Relaxed structures from a DFT study of interstitial Co in Nb2O5 (C2/c)

They can include metastable forms and reference structures, such as a clean host or a free molecule. Learned potentials proposed many of the starting structures, and made any amorphous part.

A periodic cell (CoNb20O50, charge +3), relaxed in HSE06:
71
Lattice="6.3972 -7.3394 0.0298 -7.8231 -2.4465 5.3619 -4.9713 -7.3394 -5.4214" pbc="T T T"
Nb -3.538 -11.009 -4.086
O -5.325 -6.789 -4.051
Nb -0.753 -13.498 -4.036
Nb -3.519 -6.291 -3.997
O -1.742 -15.002 -3.389
O -1.732 -10.11 -3.401
O 2.081 -11.797 -3.005
O -4.22 -9.491 -2.874
O -0.768 -12.49 -2.568
O -7.158 -10.057 -2.63
O -0.756 -7.591 -2.625
O -3.259 -11.894 -2.082
O -3.279 -6.945 -2.066
O 3.127 -9.419 -1.952
Nb -4.12 -13.451 -1.45
Nb -1.451 -10.962 -1.366
Nb -7.828 -8.583 -1.422
Nb -4.253 -8.526 -1.379
O -6.058 -7.909 -1.381
Nb -1.423 -6.047 -1.4
Nb 2.16 -10.943 -1.348
O 0.348 -10.357 -1.309
Nb 2.134 -6.092 -1.269
O 0.364 -5.415 -1.328
O -6.042 -12.87 -1.174
O -8.847 -11.908 -0.762
O -2.515 -14.364 -0.719
O -2.465 -9.432 -0.735
O 3.98 -6.965 -0.669
O -2.471 -4.545 -0.743
O -4.957 -10.031 -0.174
O -4.94 -5.178 -0.215
O 1.458 -2.708 -0.156
O -5.044 -14.889 -0.069
O 1.479 -7.592 -0.115
O -1.64 -11.979 0.104
O -7.858 -9.56 0.07
O -1.47 -7.06 0.075
O -1.452 -2.175 0.125
O -7.679 -14.273 0.199
Co -5.975 -13.452 0.633
O -10.361 -10.138 0.606
O -3.961 -7.662 0.65
O -3.963 -2.795 0.633
O -4.228 -12.63 0.716
O 2.506 -5.194 0.674
O -6.725 -11.808 1.304
Nb -8.535 -11.066 1.288
O -0.361 -9.24 1.301
Nb 1.436 -8.64 1.346
Nb -2.127 -8.539 1.284
O -6.78 -6.776 1.302
Nb -8.558 -6.17 1.308
Nb -4.969 -6.137 1.275
Nb -2.141 -3.709 1.303
Nb -4.91 -10.852 1.388
O -0.356 -4.342 1.355
O -3.184 -10.102 1.971
O -9.59 -7.687 1.965
O -3.146 -5.235 1.997
O 0.702 -7.071 2.512
O -5.656 -4.64 2.498
O -5.736 -9.498 2.552
O -2.151 -7.583 2.783
O -8.623 -5.142 2.754
O -4.682 -2.109 3.324
O -4.632 -7.012 3.395
Nb -2.861 -10.966 4.046
O -1.07 -10.338 4.02
Nb -2.968 -6.098 3.957
Nb -5.688 -3.644 3.969

A periodic cell (CoNb20O50, charge +2, net moment 3 μB), relaxed in HSE06 with forces of up to 0.15 eV/Å left:
71
Lattice="6.3972 -7.3394 0.0298 -7.8231 -2.4465 5.3619 -4.9713 -7.3394 -5.4214" pbc="T T T"
Nb -0.687 -13.485 -4.082
Nb -3.511 -11.059 -4.087
O -5.3 -6.782 -4.079
Nb -3.505 -6.125 -4.097
O -1.703 -15.023 -3.407
O -1.718 -10.113 -3.408
O 2.203 -11.946 -2.851
O -4.226 -9.52 -2.892
O -7.109 -10.042 -2.66
O -0.73 -12.499 -2.597
O -0.732 -7.582 -2.615
O -3.225 -11.895 -2.061
O -3.228 -7.003 -2.073
O 3.174 -9.423 -2.034
Nb -7.885 -8.503 -1.515
Nb -4.231 -13.423 -1.425
O -6.015 -12.783 -1.405
Nb -1.415 -10.994 -1.397
Nb 2.173 -10.968 -1.363
O 0.368 -10.345 -1.371
Nb -4.138 -8.539 -1.432
Nb -1.416 -6.07 -1.384
O -6.041 -7.963 -1.288
Nb 2.186 -6.045 -1.309
O 0.383 -5.442 -1.346
O -2.411 -14.342 -0.746
O -8.814 -11.884 -0.745
O -2.476 -9.45 -0.734
O 3.972 -6.99 -0.69
O -2.433 -4.547 -0.745
O -4.908 -14.946 -0.193
O 1.476 -7.607 -0.155
O -4.923 -5.14 -0.189
O -4.966 -10.035 -0.082
O 1.488 -2.711 -0.135
O -7.82 -14.402 0.096
O -1.445 -11.97 0.093
O -7.814 -9.486 0.074
O -1.522 -7.074 0.086
O -1.436 -2.167 0.079
O -3.932 -12.598 0.63
O -10.315 -10.115 0.609
O -3.938 -2.774 0.632
O -4.048 -7.685 0.698
O 2.471 -5.236 0.675
Co -6.143 -8.599 0.754
O -6.725 -11.669 1.319
Nb -8.551 -11.054 1.287
O -0.371 -9.226 1.302
Nb -2.163 -8.592 1.323
Nb 1.427 -8.606 1.31
O -6.71 -6.795 1.316
Nb -8.527 -6.135 1.283
O -0.332 -4.346 1.302
Nb -2.105 -3.659 1.272
Nb -4.907 -11.163 1.37
Nb -4.855 -5.994 1.357
O -9.522 -7.661 1.938
O -3.157 -10.127 1.991
O -3.141 -5.21 1.971
O -5.663 -9.475 2.507
O 0.764 -7.088 2.53
O -5.666 -4.604 2.538
O -8.548 -5.133 2.744
O -2.172 -7.59 2.789
O -4.639 -2.114 3.342
O -4.647 -6.987 3.389
Nb -2.83 -10.936 4
O -1.039 -10.313 4.043
Nb -2.838 -6.079 4.037
Nb -5.654 -3.624 4.05

A periodic cell (CoNb20O50, charge +1, net moment 2 μB), relaxed in HSE06 with forces of up to 0.19 eV/Å left:
71
Lattice="6.3972 -7.3394 0.0298 -7.8231 -2.4465 5.3619 -4.9713 -7.3394 -5.4214" pbc="T T T"
Nb -0.734 -13.498 -4.062
Nb -3.517 -11.034 -4.078
O -5.314 -6.784 -4.066
Nb -3.517 -6.204 -4.034
O -1.718 -15.016 -3.403
O -1.73 -10.122 -3.397
O -4.214 -9.527 -2.853
O 2.161 -11.928 -2.849
O -0.737 -12.494 -2.587
O -7.131 -10.058 -2.626
O -0.751 -7.59 -2.59
O -3.222 -11.905 -2.053
O 3.164 -9.448 -1.981
O -3.239 -7.001 -2.046
Nb -4.151 -13.441 -1.407
O -6.019 -12.8 -1.381
Nb -1.426 -10.98 -1.366
Nb -7.816 -8.556 -1.414
Nb -4.224 -8.538 -1.372
O -6.026 -7.917 -1.377
Nb -1.422 -6.077 -1.369
Nb 2.171 -10.955 -1.307
O 0.373 -10.347 -1.331
Nb 2.17 -6.079 -1.324
O 0.372 -5.446 -1.342
O -8.83 -11.904 -0.76
O -2.441 -14.352 -0.728
O -2.437 -9.456 -0.715
O 3.979 -6.992 -0.673
O -2.439 -4.558 -0.713
O -4.937 -14.994 -0.17
O -4.928 -10.076 -0.164
O -4.923 -5.178 -0.171
O 1.486 -7.612 -0.128
O 1.476 -2.719 -0.14
O -7.796 -14.373 0.122
O -1.49 -11.977 0.108
O -7.862 -9.527 0.075
O -1.456 -7.075 0.104
O -1.447 -2.182 0.114
O -10.356 -10.143 0.624
Co -5.963 -13.379 0.666
O -3.971 -12.613 0.683
O -3.942 -7.688 0.659
O 2.475 -5.225 0.687
O -3.942 -2.798 0.652
O -6.786 -11.666 1.348
Nb -8.587 -11.03 1.3
O -0.346 -9.237 1.323
Nb -2.141 -8.594 1.318
Nb 1.448 -8.609 1.347
O -6.741 -6.795 1.305
Nb -8.535 -6.166 1.308
Nb -4.945 -6.16 1.311
O -0.342 -4.344 1.337
Nb -2.133 -3.713 1.314
Nb -4.928 -10.99 1.353
O -3.149 -10.124 1.988
O -9.56 -7.681 1.958
O -3.143 -5.236 1.987
O -5.655 -9.513 2.549
O 0.755 -7.083 2.538
O -5.643 -4.641 2.522
O -2.152 -7.603 2.797
O -8.562 -5.162 2.774
O -4.657 -2.121 3.341
O -4.637 -7.008 3.369
Nb -2.852 -10.975 4.028
O -1.057 -10.349 4.028
Nb -2.876 -6.072 3.981
Nb -5.659 -3.643 3.992

A periodic cell (CoNb20O50, charge +2, net moment 1 μB), relaxed in HSE06 with forces of up to 0.12 eV/Å left:
71
Lattice="6.3972 -7.3394 0.0298 -7.8231 -2.4465 5.3619 -4.9713 -7.3394 -5.4214" pbc="T T T"
Nb -0.765 -13.502 -4.055
Nb -3.54 -11.025 -4.085
O -5.335 -6.78 -4.059
Nb -3.525 -6.263 -4.008
O -1.753 -15.013 -3.393
O -1.736 -10.109 -3.417
O 2.1 -11.836 -2.944
O -4.227 -9.504 -2.861
O -0.767 -12.482 -2.593
O -7.16 -10.057 -2.623
O -0.762 -7.589 -2.615
O -3.251 -11.895 -2.06
O -3.275 -6.958 -2.063
O 3.149 -9.433 -1.969
Nb -4.144 -13.441 -1.421
Nb -1.44 -10.964 -1.367
Nb -7.835 -8.568 -1.418
Nb -4.249 -8.525 -1.377
O -6.057 -7.911 -1.385
Nb -1.427 -6.051 -1.391
Nb 2.156 -10.945 -1.326
O 0.358 -10.334 -1.33
Nb 2.144 -6.079 -1.309
O 0.358 -5.425 -1.346
O -6.05 -12.852 -1.214
O -8.85 -11.9 -0.761
O -2.496 -14.355 -0.722
O -2.465 -9.439 -0.727
O 3.949 -6.99 -0.673
O -2.463 -4.544 -0.733
O -4.955 -10.04 -0.166
O -4.939 -5.171 -0.209
O -5.009 -14.909 -0.078
O 1.456 -7.601 -0.124
O 1.455 -2.714 -0.149
O -7.866 -14.383 0.094
O -1.52 -11.97 0.097
O -7.865 -9.547 0.073
O -1.473 -7.062 0.079
O -1.455 -2.172 0.129
O -10.364 -10.134 0.615
O -3.963 -7.666 0.647
O -3.962 -2.788 0.64
Co -6.019 -13.448 0.679
O -4.008 -12.557 0.704
O 2.444 -5.223 0.688
O -6.736 -11.75 1.327
Nb -8.55 -11.05 1.29
O -0.369 -9.232 1.314
Nb -2.142 -8.555 1.295
Nb 1.431 -8.618 1.34
O -6.774 -6.777 1.287
Nb -8.568 -6.148 1.313
Nb -4.98 -6.144 1.282
Nb -2.152 -3.708 1.311
Nb -4.894 -10.917 1.365
O -0.365 -4.34 1.353
O -3.173 -10.094 1.989
O -9.584 -7.674 1.964
O -3.164 -5.229 1.982
O -5.7 -9.511 2.549
O 0.712 -7.071 2.538
O -5.665 -4.633 2.501
O -2.158 -7.575 2.778
O -8.584 -5.145 2.777
O -4.683 -2.115 3.339
O -4.663 -7.009 3.354
Nb -2.863 -10.969 4.046
O -1.072 -10.333 4.03
Nb -2.944 -6.086 3.96
Nb -5.685 -3.643 3.977

A periodic cell (CoNb20O50, charge +2, net moment 3 μB), relaxed in HSE06 with forces of up to 0.21 eV/Å left:
71
Lattice="6.3972 -7.3394 0.0298 -7.8231 -2.4465 5.3619 -4.9713 -7.3394 -5.4214" pbc="T T T"
Nb -0.758 -13.508 -4.063
Nb -3.53 -11.02 -4.087
O -5.332 -6.786 -4.067
Nb -3.51 -6.281 -4.017
O -1.752 -15.01 -3.398
O -1.725 -10.111 -3.418
O -4.222 -9.502 -2.87
O 2.134 -11.922 -2.844
O -0.757 -12.478 -2.606
O -7.154 -10.054 -2.616
O -0.759 -7.579 -2.61
O -3.254 -11.898 -2.064
O -3.256 -6.972 -2.06
O 3.147 -9.429 -1.967
Nb -4.159 -13.444 -1.431
Nb -1.444 -10.966 -1.376
Nb -7.838 -8.555 -1.421
Nb -4.249 -8.52 -1.386
O -6.055 -7.899 -1.394
Nb -1.429 -6.039 -1.391
O -6.06 -12.872 -1.276
Nb 2.162 -10.935 -1.301
O 0.354 -10.338 -1.339
Nb 2.144 -6.071 -1.299
O 0.359 -5.416 -1.339
O -8.835 -11.896 -0.769
O -2.504 -14.345 -0.726
O -2.46 -9.441 -0.733
O 3.958 -6.989 -0.672
O -2.452 -4.543 -0.708
O -4.95 -10.029 -0.18
O -4.953 -5.163 -0.183
O 1.463 -2.72 -0.155
O -4.981 -14.941 -0.077
O 1.46 -7.606 -0.13
O -7.842 -14.383 0.087
O -1.549 -11.967 0.094
O -7.874 -9.523 0.07
O -1.462 -7.061 0.079
O -1.45 -2.171 0.136
O -10.354 -10.16 0.606
O -3.964 -7.667 0.639
O -4.088 -12.579 0.717
O 2.45 -5.222 0.681
O -3.955 -2.792 0.653
Co -6.148 -13.475 0.77
O -6.734 -11.667 1.325
Nb -8.558 -11.031 1.295
O -0.361 -9.242 1.308
Nb 1.435 -8.617 1.34
Nb -2.127 -8.547 1.274
O -6.797 -6.775 1.285
Nb -4.995 -6.158 1.284
Nb -8.589 -6.145 1.305
Nb -2.142 -3.707 1.319
Nb -4.872 -10.877 1.37
O -0.357 -4.339 1.354
O -3.159 -10.096 1.981
O -9.575 -7.679 1.971
O -3.164 -5.23 1.98
O -5.691 -9.489 2.549
O 0.709 -7.075 2.527
O -5.666 -4.642 2.505
O -2.159 -7.584 2.763
O -8.596 -5.144 2.771
O -4.682 -2.113 3.334
O -4.662 -7.01 3.353
Nb -2.939 -6.07 3.926
Nb -2.864 -10.973 4.049
O -1.068 -10.343 4.032
Nb -5.677 -3.644 3.974

A periodic cell (CoNb20O50, charge +7, net moment 2 μB), relaxed in DD-RSH-CAM with forces of up to 0.19 eV/Å left:
71
Lattice="6.3972 -7.3394 0.0298 -7.8231 -2.4465 5.3619 -4.9713 -7.3394 -5.4214" pbc="T T T"
O -5.277 -6.73 -4.129
Nb -0.778 -13.564 -4.007
Nb -3.407 -10.991 -4.017
Nb -3.473 -6.52 -3.837
O -1.716 -10.126 -3.4
O -1.746 -15.008 -3.331
O 2.115 -11.837 -3.013
O -4.175 -9.464 -2.884
O -0.736 -12.499 -2.591
O -7.271 -10.033 -2.621
O -0.813 -7.54 -2.643
O -3.21 -11.898 -2.098
O 3.14 -9.432 -1.968
O -3.294 -6.986 -1.997
Nb -4.071 -13.41 -1.442
Nb -7.729 -8.565 -1.404
Nb -1.411 -11 -1.343
O 0.405 -10.407 -1.338
Nb -4.217 -8.664 -1.299
O -6.008 -7.93 -1.336
Nb -1.423 -6.044 -1.349
Nb 2.143 -5.999 -1.268
O 0.362 -5.417 -1.33
O -6.038 -12.986 -1.161
Nb 2.188 -10.817 -1.054
O -2.561 -14.393 -0.72
O -8.804 -11.978 -0.734
O -2.446 -9.482 -0.718
O 4.008 -6.956 -0.657
O -2.437 -4.513 -0.643
O -4.936 -5.19 -0.21
O 1.418 -2.855 -0.212
O -4.903 -15.042 -0.094
O -4.946 -10.083 -0.147
O 1.48 -7.524 -0.138
O -1.666 -12.022 0.09
O -7.886 -9.564 0.075
O -1.476 -7.049 0.098
O -1.45 -2.133 0.133
O -7.63 -14.259 0.273
O -10.384 -10.27 0.574
O -4.008 -2.733 0.634
Co -5.983 -13.461 0.663
O -4.263 -12.677 0.676
O -3.947 -7.681 0.677
O 2.569 -5.195 0.678
Nb -5.064 -6.198 1.226
Nb -8.493 -11.011 1.287
O -0.374 -9.2 1.252
Nb -2.156 -8.523 1.31
Nb 1.338 -8.497 1.323
O -6.842 -6.795 1.265
Nb -8.624 -6.17 1.318
Nb -1.962 -3.599 1.252
O -6.718 -11.739 1.356
Nb -4.938 -10.806 1.481
O -0.283 -4.285 1.475
O -3.177 -10.121 2.017
O -9.751 -7.677 1.975
O -3.054 -5.207 1.975
O 0.701 -7.098 2.547
O -5.582 -4.698 2.498
O -5.703 -9.446 2.565
O -8.649 -5.162 2.743
O -2.143 -7.643 2.839
O -4.691 -2.161 3.322
O -4.603 -6.987 3.359
Nb -2.949 -5.946 3.662
Nb -2.874 -10.909 4.006
O -1.058 -10.393 3.989
Nb -5.785 -3.877 4.051

A periodic cell (CoNb20O50, charge +6, net moment 3 μB), relaxed in DD-RSH-CAM with forces of up to 0.20 eV/Å left:
71
Lattice="6.3972 -7.3394 0.0298 -7.8231 -2.4465 5.3619 -4.9713 -7.3394 -5.4214" pbc="T T T"
Nb -3.424 -10.944 -4.085
O -5.305 -6.74 -4.072
Nb -0.785 -13.565 -4.002
Nb -3.492 -6.45 -3.875
O -1.716 -10.101 -3.406
O -1.757 -15.014 -3.338
O 2.112 -11.815 -3.073
O -4.204 -9.49 -2.875
O -0.751 -12.486 -2.607
O -7.154 -10.052 -2.644
O -0.797 -7.54 -2.648
O -3.212 -11.889 -2.089
O 3.119 -9.436 -1.976
O -3.305 -6.98 -2.042
Nb -7.819 -8.626 -1.451
Nb -4.07 -13.415 -1.443
O 0.384 -10.413 -1.36
O -6.063 -7.947 -1.374
Nb -1.433 -6.028 -1.373
Nb -1.462 -10.983 -1.347
Nb -4.291 -8.621 -1.332
O 0.361 -5.431 -1.305
Nb 2.121 -6.073 -1.203
O -6.059 -12.965 -1.147
Nb 2.168 -10.787 -1.06
O -8.803 -11.948 -0.751
O -2.558 -14.383 -0.736
O -2.464 -9.476 -0.727
O 4.025 -6.965 -0.663
O -2.464 -4.527 -0.677
O -4.967 -5.2 -0.226
O 1.497 -2.717 -0.176
O -5.005 -14.948 -0.119
O -4.962 -10.055 -0.143
O 1.513 -7.563 -0.085
O -1.673 -12.008 0.099
O -7.893 -9.575 0.055
O -1.496 -7.063 0.07
O -1.45 -2.15 0.104
O -7.643 -14.265 0.248
Co -5.993 -13.444 0.617
O -10.378 -10.166 0.552
O -4.011 -2.758 0.632
O -4.282 -12.656 0.67
O -3.973 -7.674 0.656
O 2.572 -5.187 0.654
Nb -5.08 -6.184 1.22
Nb -1.957 -3.612 1.234
O -6.73 -11.746 1.348
Nb -8.502 -11.019 1.289
O -0.383 -9.219 1.27
Nb -2.168 -8.511 1.275
O -6.853 -6.809 1.268
Nb -8.615 -6.172 1.302
Nb 1.329 -8.543 1.427
O -0.276 -4.311 1.393
Nb -4.948 -10.79 1.474
O -3.184 -10.118 2.008
O -9.722 -7.661 2.014
O -3.07 -5.211 1.968
O 0.668 -7.042 2.511
O -5.594 -4.699 2.484
O -5.716 -9.457 2.575
O -8.65 -5.153 2.726
O -2.146 -7.627 2.799
O -4.703 -2.133 3.291
O -4.609 -7.003 3.377
Nb -3.022 -5.967 3.654
Nb -5.671 -3.68 3.938
Nb -2.835 -10.909 3.99
O -1.049 -10.381 3.979

A periodic cell (CoNb20O50, charge +5, net moment 2 μB), relaxed in DD-RSH-CAM with forces of up to 0.11 eV/Å left:
71
Lattice="6.3972 -7.3394 0.0298 -7.8231 -2.4465 5.3619 -4.9713 -7.3394 -5.4214" pbc="T T T"
O 1.105 -14.035 -4.13
Nb -3.492 -10.968 -4.081
Nb -0.813 -13.544 -4.012
Nb -3.498 -6.453 -3.802
O -1.759 -15.026 -3.356
O -1.706 -10.104 -3.4
O 2.093 -11.839 -2.945
O -4.198 -9.472 -2.87
O -0.775 -12.499 -2.594
O -7.169 -10.049 -2.647
O -0.79 -7.556 -2.615
O -3.25 -11.874 -2.107
O 3.133 -9.423 -1.969
O -3.315 -6.983 -2.004
Nb -4.13 -13.397 -1.495
Nb -1.441 -10.961 -1.36
Nb -7.873 -8.595 -1.419
O -6.09 -7.958 -1.385
Nb -1.383 -6.009 -1.376
Nb 2.164 -10.917 -1.279
O 0.363 -10.376 -1.315
Nb -4.31 -8.629 -1.309
Nb 2.169 -6.077 -1.252
O 0.386 -5.416 -1.311
O -6.077 -12.987 -1.153
O -2.601 -14.377 -0.718
O -8.79 -11.955 -0.744
O -2.476 -9.462 -0.707
O 4 -6.961 -0.675
O -2.446 -4.531 -0.729
O -4.988 -10.071 -0.164
O -4.947 -5.172 -0.194
O 1.499 -2.71 -0.162
O -4.946 -14.964 -0.07
O 1.511 -7.564 -0.095
O -1.63 -12 0.069
O -7.912 -9.572 0.062
O -1.476 -7.04 0.078
O -1.428 -2.121 0.11
O -7.75 -14.32 0.204
O -10.376 -10.192 0.621
O -3.959 -2.775 0.604
O -4.191 -12.604 0.701
O -3.985 -7.668 0.651
O 2.544 -5.191 0.677
Co -6.018 -13.453 0.789
O -6.854 -6.777 1.245
Nb -5.078 -6.178 1.239
Nb -2.059 -3.578 1.231
Nb -8.528 -11.03 1.316
O -0.366 -9.212 1.273
Nb 1.409 -8.629 1.342
Nb -2.124 -8.495 1.253
Nb -8.638 -6.145 1.284
O -6.721 -11.746 1.354
Nb -4.875 -10.823 1.448
O -0.322 -4.278 1.354
O -3.171 -10.099 1.987
O -9.653 -7.7 1.966
O -3.088 -5.211 1.963
O 0.71 -7.065 2.511
O -5.604 -4.689 2.514
O -5.705 -9.478 2.57
O -8.65 -5.143 2.731
O -2.148 -7.623 2.791
O -4.688 -2.142 3.309
O -4.612 -7.002 3.358
Nb -2.976 -5.955 3.664
Nb -2.84 -10.923 3.998
O -1.051 -10.373 3.977
Nb -5.676 -3.672 3.966

A periodic cell (CoNb20O50, charge +4, net moment 1 μB), relaxed in DD-RSH-CAM with forces of up to 0.26 eV/Å left:
71
Lattice="6.3972 -7.3394 0.0298 -7.8231 -2.4465 5.3619 -4.9713 -7.3394 -5.4214" pbc="T T T"
Nb -3.514 -10.987 -4.082
O -5.318 -6.768 -4.058
Nb -0.764 -13.493 -4.033
Nb -3.522 -6.337 -3.925
O -1.736 -14.986 -3.378
O -1.73 -10.096 -3.395
O 2.069 -11.814 -2.987
O -4.203 -9.496 -2.855
O -7.161 -10.042 -2.662
O -0.768 -7.582 -2.65
O -0.777 -12.485 -2.583
O -3.254 -11.905 -2.097
O -3.286 -6.955 -2.067
O 3.125 -9.436 -1.961
Nb -4.08 -13.46 -1.447
Nb -1.449 -10.969 -1.367
Nb -7.821 -8.6 -1.434
Nb -4.259 -8.568 -1.353
O -6.057 -7.95 -1.379
Nb -1.414 -6.042 -1.404
Nb 2.161 -10.94 -1.334
O 0.352 -10.387 -1.306
O 0.369 -5.446 -1.316
Nb 2.128 -6.125 -1.239
O -6.057 -12.892 -1.147
O -8.855 -11.911 -0.76
O -2.529 -14.384 -0.713
O -2.469 -9.45 -0.721
O 3.987 -6.973 -0.668
O -2.466 -4.557 -0.736
O -4.951 -10.027 -0.154
O -4.931 -5.166 -0.194
O 1.496 -7.582 -0.086
O 1.476 -2.694 -0.139
O -5.052 -14.865 -0.039
O -7.87 -9.579 0.045
O -1.657 -11.999 0.077
O -1.489 -7.067 0.055
O -1.458 -2.171 0.104
O -7.678 -14.239 0.181
Co -6.019 -13.472 0.642
O -10.371 -10.122 0.591
O -3.964 -2.788 0.62
O -4.227 -12.611 0.706
O -3.968 -7.646 0.652
O 2.538 -5.176 0.657
O -6.717 -11.791 1.307
Nb -8.529 -11.06 1.284
O -0.355 -9.207 1.297
Nb -2.121 -8.516 1.27
O -6.8 -6.76 1.283
Nb -8.579 -6.163 1.308
Nb -5.011 -6.144 1.26
O -0.341 -4.293 1.346
Nb -2.108 -3.661 1.266
Nb -4.887 -10.828 1.41
Nb 1.436 -8.647 1.361
O -3.181 -10.095 1.984
O -9.598 -7.677 1.988
O -3.106 -5.226 2.039
O 0.716 -7.081 2.535
O -5.626 -4.664 2.516
O -5.721 -9.507 2.576
O -8.639 -5.136 2.735
O -2.158 -7.59 2.768
O -4.678 -2.125 3.311
O -4.644 -7.023 3.396
Nb -3.04 -6.062 3.841
Nb -2.862 -10.955 4.029
O -1.07 -10.374 3.998
Nb -5.686 -3.652 3.969

A periodic cell (CoNb20O50, charge +4, net moment 3 μB), relaxed in DD-RSH-CAM with forces of up to 0.11 eV/Å left:
71
Lattice="6.3972 -7.3394 0.0298 -7.8231 -2.4465 5.3619 -4.9713 -7.3394 -5.4214" pbc="T T T"
O 1.091 -14.058 -4.064
Nb -0.772 -13.494 -4.065
Nb -3.52 -11.001 -4.086
Nb -3.506 -6.288 -3.995
O -1.715 -14.994 -3.378
O -1.729 -10.089 -3.416
O 2.102 -11.842 -2.91
O -4.202 -9.51 -2.86
O -0.772 -12.449 -2.632
O -7.144 -10.085 -2.634
O -0.768 -7.581 -2.649
O -3.241 -11.902 -2.084
O -3.265 -6.956 -2.099
O 3.15 -9.424 -1.949
Nb -7.755 -8.638 -1.452
Nb -3.967 -13.497 -1.411
Nb -1.435 -10.959 -1.375
Nb -4.218 -8.555 -1.374
O -6.02 -7.937 -1.387
Nb -1.46 -6.037 -1.418
O -6.036 -12.897 -1.275
Nb 2.159 -10.911 -1.312
O 0.355 -10.346 -1.324
O 0.328 -5.455 -1.337
Nb 2.044 -6.214 -1.218
O -8.872 -11.912 -0.761
O -2.452 -14.394 -0.715
O -2.453 -9.44 -0.723
O 3.967 -6.979 -0.655
O -2.475 -4.552 -0.707
O -4.937 -10.025 -0.172
O -4.966 -5.153 -0.222
O 1.458 -7.625 -0.079
O 1.466 -2.702 -0.138
O -5.023 -14.809 -0.039
O -7.841 -9.585 0.043
O -7.737 -14.275 0.095
O -1.603 -11.985 0.071
O -1.488 -7.062 0.054
O -1.475 -2.183 0.14
O -10.351 -10.119 0.584
O -3.965 -7.638 0.643
Co -6.097 -13.444 0.734
O -4.133 -12.555 0.724
O 2.486 -5.202 0.651
O -3.974 -2.799 0.65
Nb -5.025 -6.135 1.226
O -6.703 -11.775 1.286
Nb -8.544 -11.038 1.278
O -0.359 -9.206 1.337
Nb -2.119 -8.477 1.283
O -6.808 -6.749 1.283
Nb -8.575 -6.12 1.335
O -0.353 -4.317 1.344
Nb -2.122 -3.737 1.287
Nb -4.815 -10.82 1.392
Nb 1.43 -8.681 1.414
O -3.157 -10.058 1.991
O -9.59 -7.653 1.98
O -3.167 -5.242 2.009
O -5.646 -4.659 2.516
O -5.728 -9.54 2.58
O 0.751 -7.089 2.559
O -2.159 -7.544 2.783
O -8.606 -5.117 2.776
O -4.672 -2.128 3.314
O -4.744 -7.043 3.365
Nb -3.215 -6.152 3.868
O -1.072 -10.36 4.041
Nb -5.701 -3.652 3.971
Nb -2.867 -10.966 4.078

A periodic cell (CoNb20O50, charge +2, net moment 3 μB), relaxed in DD-RSH-CAM with forces of up to 0.20 eV/Å left:
71
Lattice="6.3972 -7.3394 0.0298 -7.8231 -2.4465 5.3619 -4.9713 -7.3394 -5.4214" pbc="T T T"
Nb -0.693 -13.478 -4.09
Nb -3.505 -11.051 -4.079
O -5.3 -6.74 -4.083
Nb -3.499 -6.119 -4.087
O -1.698 -15.012 -3.402
O -1.716 -10.099 -3.404
O -4.215 -9.529 -2.871
O 2.219 -11.954 -2.83
O -7.124 -10.034 -2.685
O -0.746 -12.488 -2.621
O -0.744 -7.571 -2.639
O -3.228 -11.907 -2.069
O -3.231 -7.019 -2.078
O 3.171 -9.433 -2.042
Nb -7.891 -8.514 -1.524
Nb -4.223 -13.433 -1.418
O -6.014 -12.828 -1.407
Nb -1.421 -11.001 -1.408
Nb 2.177 -10.975 -1.355
O 0.368 -10.385 -1.372
Nb -4.139 -8.549 -1.424
Nb -1.422 -6.078 -1.393
O -6.044 -8.004 -1.273
Nb 2.191 -6.053 -1.3
O 0.382 -5.485 -1.347
O -2.409 -14.355 -0.744
O -8.81 -11.892 -0.74
O -2.48 -9.46 -0.731
O 3.974 -7.001 -0.687
O -2.432 -4.559 -0.74
O -4.892 -14.939 -0.171
O -4.908 -5.127 -0.167
O -4.949 -10.029 -0.05
O 1.492 -7.598 -0.133
O 1.504 -2.702 -0.114
O -7.836 -14.409 0.074
O -1.46 -11.979 0.069
O -7.82 -9.482 0.06
O -1.54 -7.084 0.063
O -1.453 -2.177 0.054
O -3.932 -12.592 0.624
O -10.314 -10.104 0.602
O -3.941 -2.762 0.626
O -4.056 -7.67 0.696
O 2.468 -5.224 0.667
Co -6.143 -8.592 0.782
O -6.723 -11.627 1.32
Nb -8.554 -11.045 1.277
O -0.372 -9.185 1.301
Nb -2.17 -8.585 1.314
Nb 1.432 -8.599 1.316
O -6.708 -6.766 1.315
Nb -8.53 -6.13 1.273
O -0.331 -4.304 1.299
Nb -2.11 -3.653 1.262
Nb -4.898 -11.162 1.377
Nb -4.851 -5.983 1.364
O -9.52 -7.65 1.943
O -3.153 -10.118 1.997
O -3.142 -5.197 1.976
O -5.646 -9.473 2.524
O 0.78 -7.099 2.551
O -5.649 -4.611 2.561
O -8.563 -5.126 2.72
O -2.19 -7.582 2.765
O -4.638 -2.125 3.339
O -4.65 -6.996 3.385
Nb -2.835 -10.943 3.991
O -1.04 -10.353 4.043
Nb -2.844 -6.086 4.028
Nb -5.65 -3.631 4.06
